First-principles data

PBE+D3(BJ) run on InTe (space group R3m, rhombohedral) (remark: without LO-TO splitting) finished: highest Γ-point phonon frequency = 201 cm-1
r²SCAN run on TiF₃, atomically thin sheet, both in-plane lattice constants changed by +2% finished: avg. NN distance r_NN = 2.001 angstrom, thickness excluding van der Waals radii = 2.011 angstrom, shortest F–neighbor distance in the first coordination shell = 2.001 angstrom, maximum distance from F to its first-shell neighbors = 2.001 angstrom
CHGNet 0.3.0 (machine-learned potential) run on BaAl₂B₂O₇ (space group R32, rhombohedral) finished: mean atomic volume = 15.4 Å³/atom
PBEsol run on orthorhombic PdSi finished: average DOS within approximately ±0.2 eV of the Fermi level = 0.278 states/eV per atom
PBE run on TiSnSe₄, atomically thin sheet, both in-plane lattice constants changed by +2% finished: avg. NN distance r_NN = 2.630 angstrom, thickness excluding van der Waals radii = 3.091 angstrom, shortest Sn–neighbor distance in the first coordination shell = 2.732 angstrom, maximum distance from Sn to its first-shell neighbors = 2.799 angstrom
WC run on MnZnO₂ (space group Pmc2₁, orthorhombic), (001)-plane biaxial strain: -3% finished: largest on-site spin moment = 4.194 μB
r²SCAN run on TiNiCuZn (space group P4mm) finished: average DOS within approximately ±0.2 eV of the Fermi level = 0.649 states/eV per atom, mean Fermi speed = 3.438 10⁵ m/s
HSE06 run on Janus SnSSe (space group P3m1), +1% biaxial strain in the (0001) plane finished: computed lowest direct bandgap = 1.577 eV
r²SCAN run on CuNiInF₆ (space group P4₂nm, tetragonal) finished: net magnetization = 0.23 Bohr magnetons per atom
WC run on AuFeC₂O₆ (space group R3̄, rhombohedral) (remark: not the ground state) finished: largest on-site spin moment = 3.876 μB
PBE run on Al₃P₂As (space group Cc, monoclinic) (remark: doubtful) finished: effective mass of electrons = 0.33 m_0
PET-OMAD-S (machine-learned potential) run on monoclinic LiYO₂ finished: mean atomic volume = 12.7 Å³/atom [measured: volume = 12.87 Å³/atom (diffraction)]
PBE run on ordered Ga₀.₂₅Al₀.₇₅Sb (space group R3m, rhombohedral), (0001)-plane biaxial strain: +1.5% finished: lattice constant a = 4.471 angstrom, c-axis lattice parameter = 42.81 angstrom, density = 4.286 g/cc, avg. NN distance r_NN = 2.700 angstrom, shortest Ga–neighbor distance in the first coordination shell = 2.696 angstrom, maximum distance from Ga to its first-shell neighbors = 2.724 angstrom
PBEsol run on ordered Sn₀.₂₅Ge₀.₇₅S (space group Pm, monoclinic), +0.5% [100] uniaxial strain finished: mean atomic volume = 20.7 Å³/atom
PBE run on SrTi₂B₂O₇ (space group R32, rhombohedral) finished: computed energy band gap = 0.27 eV
HSE03 run on ordered CdS₀.₆₂₅Se₀.₃₇₅ (space group P3m1, trigonal) finished: computed lowest direct bandgap = 1.471 eV
LDA run on WMo3Co4 (space group P-6m2) finished: net magnetization = 0.18 Bohr magnetons per atom
LDA run on NbSn₂S₅Se (space group P3m1, trigonal) finished: average DOS within approximately ±0.2 eV of the Fermi level = 0.293 states/eV per atom
RPBE run on GeSi₂ (space group P3m1, trigonal), keeping the SnSi₂ lattice (remark: doubtful: the gap is so narrow that the bands may be crossed or inverted) finished: computed lowest direct bandgap = 0.036 eV
r²SCAN run on MgSnN₂ (space group P3m1, trigonal) finished: mean atomic volume = 14.0 Å³/atom
SCAN run on polar orthorhombic HfO₂ (space group Pca2₁, orthorhombic), (001)-plane biaxial strain: +1% finished: mean atomic volume = 11.0 Å³/atom [measured: unstrained HfO2 (P21/c): volume = 11.53 Å³/atom (diffraction)]
PBEsol run on CoAgCu₂Al₆ (space group P3m1, trigonal), +1.6% [0001] uniaxial strain finished: computed energy band gap = 0.00 eV
AM05 run on PtNi₂GeSi₂ (space group Pm, monoclinic), keeping the CoNi₂GeSi₂ lattice finished: average DOS within approximately ±0.4 eV of the Fermi level = 0.257 states/eV per atom
HSE06@PBE run on ordered Mg₀.₅Zn₀.₅O (space group R3̄m, rhombohedral), (0001)-plane biaxial strain: -1% finished: computed energy band gap = 4.25 eV [measured: Mg0.5Zn0.5O (alloy): band gap = 4.5 eV (film, metastable solid solution)]
PBEsol run on Ba₂BiNbO₆ (space group P4/mmm, tetragonal) finished: lattice constant a = 4.276 angstrom, c-axis lattice parameter = 8.536 angstrom, density = 7.155 g/cc, avg. NN distance r_NN = 2.244 angstrom
PBE run on WC-type NbN, (0001)-plane biaxial strain: -0.8% finished: out-of-plane strain normal to (0001) = 0.283 %
revPBE+D3(BJ) run on ordered In₀.₅Ga₀.₅S₀.₁₂₅Se₀.₈₇₅ (space group P3m1, trigonal), (0001)-plane biaxial strain: +1.5% finished: computed lowest direct bandgap = 0.401 eV
PBE run on ZnSn₄SeTe₄ (space group I4mm, tetragonal) finished: heat of formation = -0.26 eV per atom
PBE+D3(BJ) run on Mo₂VReS₈ (space group P6̄m2, hexagonal), (0001)-plane biaxial strain: +1% (remark: doubtful) finished: spin polarisation of the electronic states near the Fermi level = 6.08 %
LDA run on ordered Cd₀.₅Zn₀.₅S₀.₅Se₀.₅ (space group Pmm2, orthorhombic) finished: K_0 = 68 GPa
PBEsol run on ZnN₂O₆ (space group Pa3̄, cubic), +3% [111] uniaxial strain finished: computed lowest direct bandgap = 3.370 eV
PBEsol run on ordered Hf₀.₂₅Zr₀.₂₅Ti₀.₅O₂ (space group Pmm2, orthorhombic) finished: heat of formation = -3.22 eV per atom